DFT results

| Compound | Symmetry | Case | Theory | Remark | Result | expt. |
|---|---|---|---|---|---|---|
| rhombohedral ordered ZnSn0.5Si0.5O3 | R3, #146 | - | OFR2 | - | mean electron mass 0.24 m_e | - |
| tetragonal U3Si2C2 | I4/mmm, #139 | - | LDA | - | density of states within about 0.2 eV of the Fermi level 1.748 states/eV per atom; spin polarisation near the Fermi level 47.70 %; largest spin moment on one atom 0.862 μB | - |
| cubic AuIn2 | Fm-3m, #225 | +0.75% uniaxial strain along [111] | r2SCAN | - | volume 23.7 Å³/atom | unstrained AuIn2 (Fm-3m): volume 22.91 Å³/atom (diffraction) |
| orthorhombic Ru2Ni3Al3Si2 | Amm2, #38 | +1% biaxial strain in the (001) plane | r2SCAN | - | volume 12.1 Å³/atom | - |
| rhombohedral AgCu2Sn4 | R-3m, #166 | - | LDA | - | energy of formation 0.05 eV/atom | - |
| tetragonal ordered AmOBr0.5Cl0.5 | P4mm, #99 | +2% biaxial strain in the (100) plane | HSE06 | - | net moment 2.00 μB/atom | - |
| Cu4Al | P213 | +3% biaxial strain in the (001) plane, other dimensions held | EAM (force field) | - | energy relative to the unstrained cell 21.01 meV/atom; mean in-plane stress, positive in tension 8.410 GPa | - |
| tetragonal B5PN2Sb2 | I-4m2, #119 | - | HSE06 | - | calculated band gap 0.92 eV | - |
| SrMgCdSi2 | P42/mmc | - | PET-OMat-S (machine-learned potential) | - | energy of formation -0.29 eV/atom | - |
| orthorhombic ordered Mg0.2Hg0.2Zn0.6Se | Imm2, #44 | - | PET-MAD-S 1.6 (machine-learned potential) | - | energy of formation -0.86 eV/atom | - |
| tetragonal Hf4RuRh | P4/mmm, #123 | - | PET-OMat-S (machine-learned potential) | - | shear modulus (Hill average) 62.29 GPa; Young's modulus (Hill average) 164.2 GPa; elastic constant C11 253.0 GPa; elastic constant C12 107.6 GPa; elastic constant C13 108.1 GPa; elastic constant C33 206.0 GPa | - |
| Ba2TaPt4Si3 | P-4m2 | - | PET-OMat-S (machine-learned potential) | - | volume 20.5 Å³/atom | - |
| Sn5Ge3O8 | P4mm | P4mm order with 33% unlike pairs | LDA | doubtful: it includes the strain energy of another functional's geometry | energy of formation -1.44 eV/atom | - |
| YHCl2 | P63/mmc | +0.5% uniaxial strain along [1-100] | rVV10 | - | hole mass (harmonic mean over directions) 1.528 m_e; energy relative to the unstrained cell 0.154 meV/atom; uniaxial stress, positive in tension 0.501 GPa | - |
| cubic PuPt3 | Pm-3m, #221 | - | PBEsol | doubtful | density of states within about 0.2 eV of the Fermi level 3.308 states/eV per atom; spin polarisation near the Fermi level -32.87 %; largest spin moment on one atom 0.127 μB | - |
| trigonal Ca3HfRh8 | P3m1, #156 | - | r2SCAN | - | volume 17.1 Å³/atom | - |
| orthorhombic GaAl2PAs2 | Imm2, #44 | -3% biaxial strain in the (100) plane | GW (G₀W₀@PBEsol) | - | calculated band gap 1.49 eV | - |
| Mn3Ni2IrSi6 | C2/m | - | r2SCAN | - | bulk modulus 243 GPa | - |
| monoclinic Mg3Cd2HgTe6 | Cm, #8 | +1.5% uniaxial strain along [100] | M06-SX | - | calculated smallest direct gap 1.920 eV | - |
| Mo4WAl | C2/m | +2% biaxial strain in the (001) plane, other dimensions held | HSEsol+SOC | - | calculated band gap 0.00 eV | - |
| trigonal HfTi2SSe5 | P3m1, #156 | - | LDA | - | calculated band gap 0.00 eV | - |
| tetragonal Y6Ga3O2 | I4/mmm, #139 | - | HSE06 | - | density of states within about 0.4 eV of the Fermi level 0.270 states/eV per atom; shear modulus (Hill average) 42.54 GPa; Young's modulus (Hill average) 107.6 GPa; elastic constant C11 136.5 GPa; elastic constant C12 60.69 GPa; elastic constant C13 39.32 GPa | - |
| monoclinic Li2Ge2S3 | C2/m, #12 | - | r2SCAN | - | median energy of the optical transitions 3.723 eV | - |
| monoclinic ordered Cs0.5Rb0.5F2 | C2/m, #12 | - | r²SCAN+SOC | doubtful: it includes the strain energy of another functional's geometry | energy relative to the Cmmm order -32.23 meV/atom | - |
| monoclinic ordered In0.75Ga0.25P0.5Sb0.5 | Pm, #6 | - | HSE06 | - | calculated band gap 0.00 eV | - |
| rhombohedral BiZnPTe | R-3m, #166 | - | r²SCAN+D3(BJ) | - | calculated smallest direct gap 0.762 eV | - |
| HgSc4P4Te | R3m | - | AM05 | doubtful: it includes the strain energy of another functional's geometry | energy of formation -0.97 eV/atom | - |
| cubic LiNbRhGa | F-43m, #216 | - | PBEsol | doubtful | mean electronic relative permittivity 25.98; long-wavelength refractive index (mean over directions) 5.097 | - |
| orthorhombic InB3N3P | Amm2, #38 | - | GFN1-xTB (tight binding) | without LO-TO splitting | top optical phonon 1461 cm-1 | - |
| trigonal TaO2 | P-3m1, #164 | - | r²SCAN+D3(BJ) | - | volume 12.5 Å³/atom | TaO2 (I41/a): volume 11.31 Å³/atom (diffraction) |
| monoclinic K2HgSnS4 | C2, #5 | - | TASK | - | hole mass (harmonic mean over directions) 2.063 m_e | - |
| tetragonal MoIrRu3Ni3 | P-4m2, #115 | - | HSE06 | - | energy of formation 0.12 eV/atom | - |